Formula, Space group, Case, Functional, Volume per atom [Å³ per atom], expt.
cubic SrSnO3, Pm-3m, -, DFT (PBEsol), 13.9, SrSnO3 (Pnma): volume 13.13 Å³/atom (diffraction)
WMoS₄, P6̄m2, -1% biaxial strain in the (0001) plane, rev-vdW-DF2, 17.8, -
B₄N₃P, Imm2, -, GFN1-xTB (tight binding), 10.1, -
alpha-Si₃N₄, -, +2% biaxial strain in the (0001) plane, GFN1-xTB (tight binding), 11.7, unstrained Si3N4 (P31c): volume 10.49 Å³/atom (diffraction)
ω-Ta, P6/mmm, -, PET-OMat-S (machine-learned potential), 18.7, Ta (P-421m): volume 18.41 Å³/atom (diffraction)
SrTiNi2Zn, Amm2, -, r2SCAN meta-GGA, 18.4, -
CoNiAl₂, P4/mmm, -, SevenNet-l3i5 (machine-learned potential), 11.9, -
MgNiFe₄O₈, R3m, -, rigid-ion Morse (force field), 10.1, -
Ag₂HgBi, F4̄3m, -, revTPSS, 21.6, -
LaAl₂B, P6₂22, +2% uniaxial strain along [11-20], PET-OMAD-S (machine-learned potential), 18.3, -
RuIr₂Co₂, I4/mmm, -, DFT (PBEsol), 12.5, -
InAlTe2, R-3m, -, DFT (PBE), 29.2, -
MgZnO₂, Cm, at 12 GPa, DFT-LDA, 10.8, -
Hg₂ZnTe₃, Imm2, +1.5% biaxial strain in the (010) plane, r2SCAN meta-GGA, 33.6, -
YLuAl2O6, I-42m, -, r2SCAN meta-GGA, 9.9, -
Ge₃Si₃N₈, P6̄, -2% biaxial strain in the (0001) plane, SevenNet-l3i5 (machine-learned potential), 11.3, -
CoAu2Cu, C2/m, at 6 GPa, DFT (PBEsol), 13.9, -
BaS2, C2/c, +2% biaxial strain in the (001) plane, WC, 29.1, unstrained BaS2 (C2/c): volume 29.04 Å³/atom (diffraction)
HfCo₂, Fd3̄m, at 12 GPa, PET-OMAD-S (machine-learned potential), 12.3, HfCo2 (Fd-3m) at ambient pressure: volume 13.68 Å³/atom (diffraction)
HfZrTaNb₂N₅, Imm2, -, SevenNet-l3i5 (machine-learned potential), 11.4, -
wurtzite ZnSe, -, -, SevenNet-0 (machine-learned potential), 23.7, volume 22.39 Å³/atom (diffraction)
MAX-phase Mo₂GaC, -, +2.4% biaxial strain in the (0001) plane, DFT (PBEsol), 13.3, -
GeS, R3m, -, rev-vdW-DF2, 20.5, GeS (Pnma): volume 20.48 Å³/atom (diffraction)
Ti₂HfCN₂, P3m1, +1% biaxial strain in the (0001) plane, SevenNet-l3i5 (machine-learned potential), 10.7, -